Q: What does RPA@PBEsol give for Fe3Ni2 (P-3m1) (remark: doubtful: it includes the strain energy of another functional's geometry)?
A: The energy of formation is 0.26 eV/atom.

Task: estimate the DFT (PBEsol) result for RbTe (P-62m) (P = 1 GPa) (remark: doubtful: the gap is so narrow that the bands may be inverted).
Answer: hole mass (harmonic mean over directions) 1.109 m_e

Task: estimate the DFT (r2SCAN) result for La6Al2NO (Fm-3m) (-2% biaxial strain in the (110) plane).
Answer: energy relative to the unstrained cell 9.498 meV/atom and mean in-plane stress, positive in tension -2.968 GPa

In experiments on Ne (solid, Fm-3m), the density is 1.45 g/cm³.
Q: What does HSE06+D3 give for Ne (P63/mmc) (remark: doubtful: two programs disagree under rVV10)?
A: The density is 1.827 g/cm³, the mean distance to the nearest neighbour is 2.957 Å, the lattice constant a is 2.963 Å, the lattice constant c is 4.824 Å and the mean distance from the Ne site to its 12 nearest neighbours is 2.960 Å.

Q: What does r2SCAN+rVV10 give for Sn4TeS7 (P3m1) (+3% biaxial strain parallel to (0001), zero out-of-plane strain)?
A: The calculated band gap is 1.13 eV.

Q: What does DFT (r2SCAN) give for Cd4SnSe5 (R-3m)?
A: The volume is 23.8 Å³/atom.

Task: estimate the DFT (r2SCAN) result for Ba2Mo2NO5 (P4/mmm).
Answer: volume 13.2 Å³/atom

Q: What does RPA@r2SCAN give for LiNbRuSi (F-43m) (remark: doubtful: it includes the strain energy of another functional's geometry)?
A: The energy of formation is -0.51 eV/atom.

Task: estimate the PBEsol+D3(BJ) result for krypton (P63/mmc).
Answer: volume 45.4 Å³/atom

Q: What does DFT (PBEsol) give for Ca2LaPt2PdSn3 (Amm2)?
A: The energy of formation is -0.94 eV/atom.

Q: What does hybrid DFT (HSE06) give for GdCoPb5 (P4/mmm) ((001) plane strained biaxially by +2%)?
A: The net moment is 1.28 μB/atom.

Task: estimate the MACE-MPA-0 (machine-learned potential) result for CoFe2Ni9 (P4/mmm).
Answer: shear modulus (Hill average) 104.5 GPa, Young's modulus (Hill average) 269.4 GPa, elastic constant C11 307.8 GPa, elastic constant C12 166.8 GPa, elastic constant C13 166.2 GPa and elastic constant C33 307.0 GPa

Task: estimate the DFT (PBEsol) result for FeIr2Co (Pmmn).
Answer: longest distance from Fe to its first shell of neighbours 2.655 Å

Q: What does PET-OMAD-S (machine-learned potential) give for Zr2Ni12Si7 (P-3) ((11-20) plane strained biaxially by -1.2%)?
A: The volume is 12.0 Å³/atom.

Task: estimate the SCAN result for Mo2CrMn (Fm-3m).
Answer: calculated band gap 0.00 eV

Q: What does hybrid DFT (HSE06) give for Sr4MgZnSb4 (Cm) ((001) plane strained biaxially by -0.75%)?
A: The calculated band gap is 1.21 eV.

Task: estimate the hybrid DFT (HSE06) result for Ba2SnTe3 (C2/c) ((001) plane strained biaxially by +0.75%).
Answer: longest distance from Ba to its first shell of neighbours 3.526 Å and strain normal to the (001) plane -0.469 %

Q: What does DFT (r2SCAN) give for rhombohedral LaAlO3 (R-3c) (+1.2% shear strain between [1-100] and [11-20])?
A: The mean electron mass is 0.62 m_e.

Experimentally, Mn3B4 (Immm) at ambient pressure has a volume of 8.24 Å³/atom (diffraction).
Task: estimate the SevenNet-l3i5 (machine-learned potential) result for Mn3B4 (Immm) (P = 8 GPa).
Answer: volume 7.7 Å³/atom

Q: What does PET-OMat-S (machine-learned potential) give for RuCoNiCu2Al5 (Amm2) (-3.6% uniaxial strain along [001])?
A: The volume is 12.5 Å³/atom.

Q: What does DFT (r2SCAN) give for Ag2SnSSe2 (Cmc21) (remark: doubtful: the gap is so narrow that the bands may be inverted)?
A: The mean electron mass is 0.06 m_e.

Task: estimate the DFT (r2SCAN) result for Cu2ZnSiTe4 (Aem2).
Answer: onset of strong absorption (10 per μm) 1.534 eV, reflectance at 589 nm 32.33 %, refractive index at 589 nm 3.411, extinction coefficient at 589 nm 0.840, refractive index at 193 nm 1.713 and extinction coefficient at 193 nm 2.175

Q: What does hybrid DFT (HSE06) give for Sn2CdS3 (Cmmm) (ordered Cmmm structure)?
A: The density of states within about 0.4 eV of the Fermi level is 0.084 states/eV per atom.

Q: What does DFT (PBEsol) give for La3YBiSb3 (Amm2)?
A: The density of states within about 0.2 eV of the Fermi level is 0.151 states/eV per atom.